crystal, space group, method, calculated Eg [eV], experiment
HgTe, P3221, sX-LDA, 0.88, "HgTe (F-43m): band gap = 0 eV (a semimetal, at an unstated temperature)"